We ran r2SCAN+rVV10 on KSr2TiTa3Ru8Sn4 (P4/mmm, no. 123) and found that its formation energy per atom is -0.46 eV atom⁻¹.

When UW9O30 (P2/c, no. 13) is calculated with hybrid DFT (HSE06), the volume per atom is 14.0 Å3/atom.

We ran r2SCAN+U+rVV10 on a Cu2PoO4(110) slab (I41/a, no. 88) and found that its VBM depth below vacuum is 5.40 eV.

When BeRh2O4 (Fd-3m) is calculated with DFT (r2SCAN), the volume per atom is 9.6 Å3/atom.

When a Mg3HfTa6O20(100) slab (Cmm2, no. 35) is calculated with DFT (r2SCAN), the r2SCAN molecular adsorption energy of H2 is -0.24 eV.

When Ag3F (P63/mcm, no. 193) is calculated with r2SCAN+D3, the bulk elastic modulus is 101 GPa.

Experimentally, Zr2Si (I4/mcm) has a formation enthalpy of -210 kJ/mol (298 K). We ran DFT (r2SCAN) on dizirconium silicide (Zr2Si) (I4/mcm, no. 140) and found that its formation energy per atom is -0.83 eV atom⁻¹.

We ran DFT (r2SCAN) on Li7CuGa8Te16 (P-4, no. 81) and found that its formation energy per atom is -0.69 eV atom⁻¹.

When Ca2PdAu (Fm-3m, no. 225) (element: Pd) is calculated with r2SCAN, initial state alone, the average Pd 3d5/2 binding energy in the initial-state approximation is 335.25 eV and the span of 3d5/2 core-level energies over all palladium sites without final-state effects is 0.00 eV.

When cubic hafnium tungstate is calculated with DFT (r2SCAN), the density ρ is 5.80 g/cm^3, the signed distance to the hull of all other phases (positive above) is 40 meV/atom and the E_coh is 6.77 eV atom⁻¹.

We ran r2SCAN+U on Cu6PtO8 (P-1, no. 2) and found that its density ρ is 7.26 g/cm^3 and its signed distance to the hull of all other phases (positive above) is 35 meV/atom.

We ran a search for surface states (r2SCAN) on MgZnBe2Te4 (Pc, no. 7) (remark: may differ on a face or cut of like energy) and found that its calculated combined extension of occupied and unoccupied surface states into the gap is 0.09 eV, its calculated in-gap extent of occupied surface states above the bulk VBM is 0.00 eV and its calculated band gap narrowing due to unoccupied surface states is 0.09 eV.

We ran DFT (r2SCAN) on SrLaSc3RuSn2 (P4/mmm, no. 123) and found that its bulk elastic modulus is 59 GPa.

When francium oxide (Fr2O) (Pnma, no. 62) is calculated with hybrid DFT (HSE06), the calculated direct band gap is 1.88 eV and the bandgap calculated with spin–orbit coupling (SOC) is 1.79 eV.

Measurements on SrFeO3 (Pm-3m) find an ordered moment of 2.96 μB (for Fe, at 2 K, by neutron diffraction, on a single crystal) and a saturation moment per atom of 0.7 μB (in a saturating field, 4 K, pulsed-field magnetization along [111]). We ran r2SCAN+U on strontium ferrate(IV) (SrFeO3) (P63/mmc, no. 194) and found that its maximum local magnetic moment is 3.68 Bohr magnetons, its saturation magnetization is 0.00 T, its unsigned degree of spin polarisation at EF is 0.00 % and its energy of the lowest non-ferromagnetic order relative to the ferromagnetic state is -7 meV per magnetic atom.

When Tl8Al4Si2Te3Se11 (P1, no. 1) is calculated with r2SCAN+rVV10, the density ρ is 6.01 g/cm^3, the signed distance to the hull of all other phases (positive above) is 53 meV/atom and the E_coh is 3.50 eV atom⁻¹.